DFT results

Crystal, Symmetry, Case, Method, Energy of formation [eV per atom], experimental value
BaLaPt7, #166, -, r²SCAN, -0.8, -
As2CrO7, #4, -, r2SCAN+U, -1.5, -
Au2Ta, #71, -, r²SCAN, -0.1, -
AlNbTe2Ti4, #12, -, r²SCAN, -0.5, -
orthorhombic dicalcium silicide, -, spin polarisation off, r2SCAN+rVV10, -0.6, "Ca2Si (Pnma): formation enthalpy -168 kJ/mol (powder, 298 K, Knudsen effusion mass spectrometry and microbalance)"
Cs2MnTeO6, P-6m2, -, r2SCAN+U, -1.6, -
C4Na3Pt2Rb, #11, -, r2SCAN+rVV10, -0.1, -
HfF4, Pnma, -, GGA-PBE, -3.7, "HfF4 (monoclinic, C2/c): formation enthalpy -461.4 kcal/mol (298 K)"
LiF3, I-4m2, -, GGA-PBE, -1.4, -
FeNiO4Rb2, #7, -, r2SCAN+U, -1.5, -
Bi4La3Pt3, #220, -, GGA-PBE, -0.9, -
BeCrMoO7, #1, -, r²SCAN, -2.1, -
AlNi4Si, #187, -, r²SCAN, -0.5, -
Fe2Na3S4, #2, -, r²SCAN, -1.0, -
BiO3Sr, #62, -, r²SCAN, -2.0, -
NaCaPuF6, P3, -, r²SCAN, -3.9, -
Cl15Li11Mn2, #71, -, r2SCAN+U+rVV10, -1.9, -
CuGaO3, #12, -, r2SCAN+rVV10, -1.3, -
TlCdO2F, R-3m, -, rev-vdW-DF2, -1.2, -
Li4Ba5Cd2S9, R3m, -, GGA-PBEsol, -1.6, -
Ni3RhTh4, #11, -, r²SCAN, -0.5, -
T-phase BFO, -, -, r2SCAN+U, -1.5, -
LiN2Nb, #13, -, r2SCAN+rVV10, -1.1, -
H3ScY, #227, -, r²SCAN, -0.6, -
Mn3PtZn, #19, -, r²SCAN, -0.4, -
AlF6K2Rb, #225, -, HSE, -3.2, -
CoSc3, #63, -, LDA, -0.2, -
Bi2Hf3Lu2S12, #1, -, r2SCAN+rVV10, -1.5, -
Mn2O12Si4Th, #125, -, r2SCAN+U+rVV10, -3.1, -
Ag2P2Si, #122, -, HSE, -0.1, -
NdTl, #123, -, GGA-PBE, -0.4, -
Al3Re2Si, #5, spin polarisation off, r²SCAN, -0.4, -